With HSE06, we obtain for PtCo4Ni3 (Pmm2) an average DOS within approximately ±0.2 eV of the Fermi level of 0.335 states/eV per atom, a spin polarisation of the electronic states near the Fermi level of -37.12 % and a highest spin moment of any atom of 2.365 μ_B.
With HSE06, we obtain for fcc W an average DOS within approximately ±0.2 eV of the Fermi level of 1.061 states/eV per atom and an average electron speed at the Fermi level of 5.436 10⁵ m/s.
Calculations on Ti2Rh (I4/mmm) (+3% uniaxial strain parallel to [001]) with HSE06 yield an average DOS within approximately ±0.2 eV of the Fermi level of 0.344 states/eV per atom, an average electron speed at the Fermi level of 5.428 10⁵ m/s, a strain-induced change in total energy of 8.586 meV/atom and a stress along the uniaxial loading direction (positive for tension) of 5.758 GPa.
Calculations on Mg2PtPd3 (Cmmm) (+0.75% biaxial strain in the (001) plane) with r2SCAN yield an average DOS within approximately ±0.2 eV of the Fermi level of 0.404 states/eV per atom, a strain-induced change in total energy of 0.474 meV/atom and an average of the two in-plane principal stresses (tension taken as positive) of 0.731 GPa.
Calculations on VFeGaC (P-3m1) with LDA yield an average DOS within approximately ±0.2 eV of the Fermi level of 0.604 states/eV per atom, a spin polarisation of the electronic states near the Fermi level of -50.05 % and a highest spin moment of any atom of 1.184 μ_B.
With r²SCAN+rVV10, we obtain for HfVS3Te (P3m1) (under biaxial strain of +3% in the (0001) plane) an average DOS within approximately ±0.2 eV of the Fermi level of 0.375 states/eV per atom, a spin polarisation of the electronic states near the Fermi level of 80.99 %, a highest spin moment of any atom of 1.557 μ_B, a strain-induced change in total energy of 16.05 meV/atom and an average of the two in-plane principal stresses (tension taken as positive) of 3.794 GPa.
Calculations on FeAl (Pm-3m) with AM05 yield an average DOS within approximately ±0.2 eV of the Fermi level of 1.138 states/eV per atom, an average electron speed at the Fermi level of 3.115 10⁵ m/s, a spin polarisation of the electronic states near the Fermi level of -71.55 % and a highest spin moment of any atom of 0.700 μ_B. In the lab, FeAl (Pm-3m) shows an ordered moment of 0 μB (for Fe).
With AM05, we obtain for Co8Ge (I4/mmm) an average DOS within approximately ±0.2 eV of the Fermi level of 1.083 states/eV per atom, a spin polarisation of the electronic states near the Fermi level of -56.40 % and a highest spin moment of any atom of 1.454 μ_B.
With PBEsol, we obtain for YSe (Fm-3m) (at the lattice parameters of YS) an average DOS within approximately ±0.2 eV of the Fermi level of 0.415 states/eV per atom, an average electron speed at the Fermi level of 9.747 10⁵ m/s, a GH of 51.30 GPa, a Hill-averaged Young's modulus of 137.8 GPa, a single-crystal elastic constant C11 of 376.0 GPa and a single-crystal elastic constant C12 of 31.44 GPa.
Calculations on MnOsSi2 (P2_1) with PBEsol yield an average DOS within approximately ±0.2 eV of the Fermi level of 0.606 states/eV per atom, a spin polarisation of the electronic states near the Fermi level of -39.14 % and a highest spin moment of any atom of 0.822 μ_B.
Calculations on Ir2Ni (Cmcm) with PBEsol+SOC yield an average DOS within approximately ±0.2 eV of the Fermi level of 1.185 states/eV per atom.
With rev-vdW-DF2, we obtain for ordered AsGaS1.5Te1.5 (R3m) (+1% equibiaxial strain in (0001), other strain components zero) (remark: doubtful: the average over energy may be far from the value at the Fermi level itself, and can even change the other way) an average DOS within approximately ±0.2 eV of the Fermi level of 0.169 states/eV per atom.
With HSE06, we obtain for In2Se (C2/m) an average DOS within approximately ±0.2 eV of the Fermi level of 0.170 states/eV per atom.
Calculations on MnFeHfGa2 (I-4m2) (on the lattice of MnFeHfSi2) with r2SCAN yield an average DOS within approximately ±0.2 eV of the Fermi level of 0.535 states/eV per atom, a spin polarisation of the electronic states near the Fermi level of -5.13 %, a highest spin moment of any atom of 2.825 μ_B and an orbital magnetic moment of the most magnetic element of -0.001 μ_B.
Calculations on Co2WSi2 (I4/mmm) with PBEsol yield an average DOS within approximately ±0.2 eV of the Fermi level of 0.745 states/eV per atom, a GH of 88.97 GPa, a Hill-averaged Young's modulus of 238.0 GPa, a single-crystal elastic constant C11 of 335.0 GPa, a single-crystal elastic constant C12 of 211.1 GPa and a single-crystal elastic constant C13 of 178.2 GPa.
Calculations on Ti2IrAl5 (C2/m) with PBEsol yield an average DOS within approximately ±0.2 eV of the Fermi level of 0.536 states/eV per atom, a GH of 67.21 GPa, a Hill-averaged Young's modulus of 173.2 GPa, a VRH Poisson's ratio of 0.288, a longitudinal acoustic velocity (polycrystalline average) of 6.253 km/s and a shear sound speed (polycrystalline) of 3.410 km/s.
With HSE06, we obtain for a sheet of Nb2S3Te (-0.8% uniaxial strain along a shortest lattice vector) an average DOS within approximately ±0.2 eV of the Fermi level of 0.417 states/eV per atom, a strain-induced change in total energy of 0.466 meV/atom and a uniaxial stress as force per unit width (positive for tension) of -0.557 N/m.
With optB86b-vdW, we obtain for HfNbCoSi2 (C2/m) an average DOS within approximately ±0.2 eV of the Fermi level of 0.587 states/eV per atom.
With LDA, we obtain for Y2Ni2Sn (Immm) (on the lattice of Y2Ni2Al) an average DOS within approximately ±0.2 eV of the Fermi level of 0.785 states/eV per atom.
With r²SCAN+D3(BJ), we obtain for PbGe3C2 (P3m1) (under biaxial strain of -0.75% in the (11-20) plane) an average DOS within approximately ±0.2 eV of the Fermi level of 0.102 states/eV per atom.
With LDA, we obtain for ScBiRu2O6 (C2/m) an average DOS within approximately ±0.2 eV of the Fermi level of 0.545 states/eV per atom.
Calculations on LaPtPO (P4/nmm) with PBEsol+SOC yield an average DOS within approximately ±0.2 eV of the Fermi level of 0.339 states/eV per atom.
Calculations on CoPt2Cu2Al (Fmm2) (at p = 12 GPa) with LDA yield an average DOS within approximately ±0.2 eV of the Fermi level of 0.793 states/eV per atom, a spin polarisation of the electronic states near the Fermi level of -21.78 % and a highest spin moment of any atom of 0.724 μ_B.
With LDA, we obtain for ordered Hf0.5Ti0.5CoGe2 (P4mm) an average DOS within approximately ±0.2 eV of the Fermi level of 0.574 states/eV per atom.
Calculations on A15 Nb3Ir (+1% uniaxial strain parallel to [111]) with LDA yield an average DOS within approximately ±0.2 eV of the Fermi level of 0.694 states/eV per atom.
Calculations on Y2Au5P2 (P4/mmm) with HSE06 yield an average DOS within approximately ±0.2 eV of the Fermi level of 0.364 states/eV per atom.
With PBEsol, we obtain for ZnTiGa2 (P4/mmm) (at the lattice parameters of MgTiGa2) an average DOS within approximately ±0.2 eV of the Fermi level of 0.329 states/eV per atom, an average electron speed at the Fermi level of 6.263 10⁵ m/s, a GH of 52.32 GPa, a Hill-averaged Young's modulus of 127.6 GPa, a single-crystal elastic constant C11 of 145.2 GPa and a single-crystal elastic constant C12 of 32.07 GPa.
Calculations on TaTi3C2Al2 (Pmm2) with MS0 yield an average DOS within approximately ±0.2 eV of the Fermi level of 0.676 states/eV per atom.
Calculations on HfNi7 (P-6m2) (+1.2% [1-100]/[0001] shear strain) with vdW-DF2 yield an average DOS within approximately ±0.2 eV of the Fermi level of 1.671 states/eV per atom, a spin polarisation of the electronic states near the Fermi level of -23.31 % and a highest spin moment of any atom of 0.144 μ_B.
With HSE06, we obtain for NiIr7 (I4/mmm) an average DOS within approximately ±0.2 eV of the Fermi level of 0.757 states/eV per atom.
Calculations on ZrAu4 (I4/m) (under biaxial strain of +1% in the (001) plane) with optB86b-vdW yield an average DOS within approximately ±0.2 eV of the Fermi level of 0.385 states/eV per atom.
Calculations on Mn3FeAl4 (P4/mmm) (-4.5% uniaxial strain parallel to [001]) with MGGAC yield an average DOS within approximately ±0.2 eV of the Fermi level of 0.548 states/eV per atom, a spin polarisation of the electronic states near the Fermi level of -37.52 % and a highest spin moment of any atom of 3.193 μ_B.